Simulation summary

Li5Ti3Ge2B5O20 (#1) by DFT-r2SCAN => mean atomic volume 10.4 Å³/atom
NH4F (P63mc) by r2SCAN+rVV10 => mean atomic volume 10.0 Å³/atom; vs experiment: volume = 10.17 Å³/atom (diffraction)
BaF2 (#189) by DFT-r2SCAN => mean atomic volume 17.8 Å³/atom; vs experiment: BaF2 (Fm-3m): volume = 19.86 Å³/atom (diffraction)
AgTe (#14) by r2SCAN+rVV10 => mean atomic volume 26.2 Å³/atom; vs experiment: AgTe (Pnma): volume = 25.74 Å³/atom (diffraction)
Y2Mg2In (#139) by DFT-r2SCAN => mean atomic volume 26.1 Å³/atom
NaLiSn2Sb2 (#164) by DFT-r2SCAN => mean atomic volume 30.1 Å³/atom
KPtP (#187) by DFT-r2SCAN => mean atomic volume 23.9 Å³/atom
ScMgGe (Pnma) by DFT-PBE => mean atomic volume 19.8 Å³/atom
Hg(NH2)Br (#51) by vdW-DF3-opt2 => mean atomic volume 16.5 Å³/atom
Sc2ZrO5 (P-1) by DFT (LDA) => mean atomic volume 11.3 Å³/atom
Th2Pb (#140) by DFT-r2SCAN => mean atomic volume 32.2 Å³/atom
AgAuS (#63) by DFT-r2SCAN => mean atomic volume 20.9 Å³/atom